Simulation summary

Ga2In6Mn (#189) / MACE-MPA-0 (machine-learned potential) (remark: doubtful: it relaxed to a cell whose proportions differ from the given one's by over 8%) / shear modulus (VRH average): 4.07 GPa / VRH Young's modulus: 11.79 GPa / stiffness matrix element C11: 40.94 GPa / stiffness matrix element C12: 34.20 GPa / stiffness matrix element C13: 35.75 GPa / stiffness matrix element C33: 38.55 GPa
Al2NiPdTa2 (#12) / EAM (force field) (remark: doubtful: it relaxed to a cell whose proportions differ from the given one's by over 8%) / shear modulus (VRH average): 39.63 GPa / VRH Young's modulus: 108.7 GPa / ν (Hill average): 0.372 / polycrystalline longitudinal sound velocity: 4.386 km/s / S-wave velocity of the polycrystalline material: 1.982 km/s / Debye characteristic temperature from elastic data: 264.4 K
Cs2O4Rb2Th (#12) / SevenNet-l3i5 (machine-learned potential) / shear modulus (VRH average): 11.74 GPa / VRH Young's modulus: 29.81 GPa / ν (Hill average): 0.270 / polycrystalline longitudinal sound velocity: 2.716 km/s / S-wave velocity of the polycrystalline material: 1.525 km/s / Debye characteristic temperature from elastic data: 168.8 K
CdIn2O6Si (#146) / DFT (PBEsol) / shear modulus (VRH average): 61.39 GPa / VRH Young's modulus: 164.1 GPa / stiffness matrix element C11: 306.2 GPa / stiffness matrix element C12: 163.6 GPa / stiffness matrix element C13: 97.32 GPa
C2SiW (#186) / SevenNet-l3i5 (machine-learned potential) / shear modulus (VRH average): 72.64 GPa / VRH Young's modulus: 200.1 GPa / stiffness matrix element C11: 406.5 GPa / stiffness matrix element C12: 185.7 GPa / stiffness matrix element C13: 207.8 GPa / stiffness matrix element C33: 437.8 GPa
GeMoPt (#11) / PET-OMat-S (machine-learned potential) / shear modulus (VRH average): 59.17 GPa / VRH Young's modulus: 159.5 GPa / ν (Hill average): 0.348 / polycrystalline longitudinal sound velocity: 4.456 km/s / S-wave velocity of the polycrystalline material: 2.151 km/s / Debye characteristic temperature from elastic data: 287.2 K
ordered HgS0.25Se0.5Te0.25 (#160) / Stillinger-Weber (force field) / shear modulus (VRH average): 17.21 GPa / VRH Young's modulus: 46.39 GPa / stiffness matrix element C11: 73.51 GPa / stiffness matrix element C12: 39.04 GPa / stiffness matrix element C13: 37.77 GPa / stiffness matrix element C33: 82.29 GPa
CuAg (Fd-3m) / EAM (force field) / shear modulus (VRH average): 34.43 GPa / VRH Young's modulus: 93.88 GPa / stiffness matrix element C11: 136.8 GPa / stiffness matrix element C12: 103.5 GPa / stiffness matrix element C44: 55.71 GPa / ν (Hill average): 0.363
ordered Mg0.2Cd0.8Se0.4Te0.6 (#119) / SevenNet-0 (machine-learned potential) / shear modulus (VRH average): 10.82 GPa / VRH Young's modulus: 29.54 GPa / stiffness matrix element C11: 49.29 GPa / stiffness matrix element C12: 24.25 GPa / stiffness matrix element C13: 33.68 GPa / stiffness matrix element C33: 50.10 GPa
Cd3Mg3S2Se4 (#164) / PET-OMat-S (machine-learned potential) / shear modulus (VRH average): 35.66 GPa / VRH Young's modulus: 90.35 GPa / stiffness matrix element C11: 112.8 GPa / stiffness matrix element C12: 39.88 GPa / stiffness matrix element C13: 40.79 GPa / stiffness matrix element C33: 112.5 GPa
CaHMgSb (#129) / LDA+SOC / shear modulus (VRH average): 31.19 GPa / VRH Young's modulus: 76.28 GPa / stiffness matrix element C11: 99.07 GPa / stiffness matrix element C12: 18.96 GPa / stiffness matrix element C13: 26.56 GPa / stiffness matrix element C33: 72.68 GPa
CsSbZn (#194) / PET-MAD-S 1.6 (machine-learned potential) / shear modulus (VRH average): 19.05 GPa / VRH Young's modulus: 45.71 GPa / stiffness matrix element C11: 68.82 GPa / stiffness matrix element C12: 17.20 GPa / stiffness matrix element C13: 7.02 GPa / stiffness matrix element C33: 39.48 GPa
CdS (#36) / PET-OMAD-S (machine-learned potential) / shear modulus (VRH average): 16.59 GPa / VRH Young's modulus: 45.59 GPa / ν (Hill average): 0.374 / polycrystalline longitudinal sound velocity: 4.120 km/s / S-wave velocity of the polycrystalline material: 1.851 km/s / Debye characteristic temperature from elastic data: 213.2 K [experiment: CdS (P63mc): longitudinal speed of sound = 4.5 km/s (300 K); CdS (hexagonal, P63mc): shear modulus = 15 GPa (polycrystal, 293 K), Young's modulus = 42 GPa (polycrystal, 293 K), Poisson's ratio = 0.38 (polycrystal, 293 K); CdS (hexagonal, point group 6mm, P63mc): transverse speed of sound = 1800 m/s (single crystal, shear mode); CdS (wurtzite, P63mc): Debye temperature = 220 K]
AgAl3Ni2 (#65) / MACE-MPA-0 (machine-learned potential) / shear modulus (VRH average): 33.74 GPa / VRH Young's modulus: 93.49 GPa / ν (Hill average): 0.386 / polycrystalline longitudinal sound velocity: 5.365 km/s / S-wave velocity of the polycrystalline material: 2.316 km/s / Debye characteristic temperature from elastic data: 327.4 K
ZrTiPdIn (P4mm) / MACE-MPA-0 (machine-learned potential) / shear modulus (VRH average): 33.19 GPa / VRH Young's modulus: 90.17 GPa / stiffness matrix element C11: 135.1 GPa / stiffness matrix element C12: 78.65 GPa / stiffness matrix element C13: 99.66 GPa / stiffness matrix element C33: 133.1 GPa
LaSi5 (Immm) / PET-OMAD-S (machine-learned potential) / shear modulus (VRH average): 56.04 GPa / VRH Young's modulus: 138.4 GPa / ω_max(Γ) of the simulation cell: 391.5 cm⁻¹ / ν (Hill average): 0.235 / polycrystalline longitudinal sound velocity: 6.103 km/s / S-wave velocity of the polycrystalline material: 3.591 km/s
Al2C2Hf3Nb (#156) / PET-MAD-S 1.6 (machine-learned potential) / shear modulus (VRH average): 111.7 GPa / VRH Young's modulus: 264.9 GPa / stiffness matrix element C11: 291.3 GPa / stiffness matrix element C12: 56.37 GPa / stiffness matrix element C13: 81.65 GPa / stiffness matrix element C33: 242.6 GPa
ordered ZrIn0.5Al0.5 (#123) / PET-OMAD-S (machine-learned potential) / shear modulus (VRH average): 55.44 GPa / VRH Young's modulus: 141.1 GPa / stiffness matrix element C11: 164.9 GPa / stiffness matrix element C12: 69.96 GPa / stiffness matrix element C13: 75.38 GPa / stiffness matrix element C33: 159.7 GPa
ordered Cd0.6Hg0.4S0.8Se0.2 (#160) / Stillinger-Weber (force field) / shear modulus (VRH average): 31.83 GPa / VRH Young's modulus: 81.59 GPa / stiffness matrix element C11: 108.2 GPa / stiffness matrix element C12: 40.66 GPa / stiffness matrix element C13: 37.71 GPa / stiffness matrix element C33: 111.9 GPa
Al2OSc6 (#225) / SevenNet-0 (machine-learned potential) / shear modulus (VRH average): 36.76 GPa / VRH Young's modulus: 98.26 GPa / stiffness matrix element C11: 128.2 GPa / stiffness matrix element C12: 86.31 GPa / stiffness matrix element C44: 53.55 GPa / ν (Hill average): 0.337
La4HfZr3Ge4 (C2/m) / MACE-MPA-0 (machine-learned potential) / shear modulus (VRH average): 28.51 GPa / VRH Young's modulus: 73.05 GPa / ω_max(Γ) of the simulation cell: 141.9 cm⁻¹ / excess enthalpy over a mechanical mixture of I4/mmm LaZrGe and I4/mmm LaHfGe: -0.735 meV/atom / ν (Hill average): 0.281 / polycrystalline longitudinal sound velocity: 3.658 km/s
Ga2MgZr (#123) / MACE-MPA-0 (machine-learned potential) / shear modulus (VRH average): 55.97 GPa / VRH Young's modulus: 137.8 GPa / stiffness matrix element C11: 136.0 GPa / stiffness matrix element C12: 45.51 GPa / stiffness matrix element C13: 63.28 GPa / stiffness matrix element C33: 159.9 GPa
AlCu2Ni (#123) / EAM (force field) / shear modulus (VRH average): 20.41 GPa / VRH Young's modulus: 56.21 GPa / stiffness matrix element C11: 87.34 GPa / stiffness matrix element C12: 68.93 GPa / stiffness matrix element C13: 71.45 GPa / stiffness matrix element C33: 85.18 GPa
ZnSnAsSb (Cc) / PET-MAD-S 1.6 (machine-learned potential) / shear modulus (VRH average): 28.30 GPa / VRH Young's modulus: 71.70 GPa / ν (Hill average): 0.267 / polycrystalline longitudinal sound velocity: 3.983 km/s / S-wave velocity of the polycrystalline material: 2.247 km/s / Debye characteristic temperature from elastic data: 244.5 K
Cu4SnSb (R-3m) / PET-OMAD-S (machine-learned potential) / shear modulus (VRH average): 16.64 GPa / VRH Young's modulus: 47.21 GPa / ν (Hill average): 0.418 / polycrystalline longitudinal sound velocity: 3.775 km/s / S-wave velocity of the polycrystalline material: 1.414 km/s / Debye characteristic temperature from elastic data: 187.9 K
GeS3Se3Sn2 (#156) / PET-OMat-S+D3(BJ) (machine-learned potential) / shear modulus (VRH average): 18.28 GPa / VRH Young's modulus: 47.20 GPa / stiffness matrix element C11: 112.3 GPa / stiffness matrix element C12: 43.82 GPa / stiffness matrix element C13: 18.10 GPa / stiffness matrix element C33: 31.39 GPa
ordered ScSb0.2As0.8 (#71) / PET-OMAD-S (machine-learned potential) / shear modulus (VRH average): 47.19 GPa / VRH Young's modulus: 118.5 GPa / ν (Hill average): 0.256 / polycrystalline longitudinal sound velocity: 5.271 km/s / S-wave velocity of the polycrystalline material: 3.020 km/s / Debye characteristic temperature from elastic data: 363.6 K
Cu2O3 (Fdd2) / r2SCAN meta-GGA / shear modulus (VRH average): 54.37 GPa / VRH Young's modulus: 141.2 GPa / ν (Hill average): 0.298 / polycrystalline longitudinal sound velocity: 5.649 km/s / S-wave velocity of the polycrystalline material: 3.028 km/s
Fe3GaSn2 (P6/mmm) / DFT (PBEsol) / shear modulus (VRH average): 68.71 GPa / VRH Young's modulus: 175.2 GPa / stiffness matrix element C11: 235.3 GPa / stiffness matrix element C12: 111.8 GPa / stiffness matrix element C13: 55.37 GPa / stiffness matrix element C33: 255.0 GPa
BaBi2HfO8 (#12) / DFT (PBEsol) / shear modulus (VRH average): 35.60 GPa / VRH Young's modulus: 89.29 GPa / ν (Hill average): 0.254 / polycrystalline longitudinal sound velocity: 3.780 km/s / S-wave velocity of the polycrystalline material: 2.170 km/s
Te (R-3) / PET-OMAD-S (machine-learned potential) / shear modulus (VRH average): 11.80 GPa / VRH Young's modulus: 30.31 GPa / relative energy vs. the P3121 polymorph: 18.82 meV/atom / ν (Hill average): 0.284 / polycrystalline longitudinal sound velocity: 2.465 km/s / S-wave velocity of the polycrystalline material: 1.354 km/s [experiment: Te (P3121): Young's modulus = 41 GPa, longitudinal speed of sound = 2610 m/s; Te (P3221): transverse speed of sound = 1.41 km/s (polycrystal, 98% dense, ultrasonic pulse-echo); Te (hexagonal, P3121): Poisson's ratio = 0.33; Te (trigonal, P3121): shear modulus = 16 GPa]
ordered Na0.5Li0.5SnBr3 (#146) / PET-OMat-S (machine-learned potential) / shear modulus (VRH average): 4.72 GPa / VRH Young's modulus: 12.14 GPa / stiffness matrix element C11: 16.51 GPa / stiffness matrix element C12: 8.56 GPa / stiffness matrix element C13: 5.17 GPa / stiffness matrix element C33: 15.02 GPa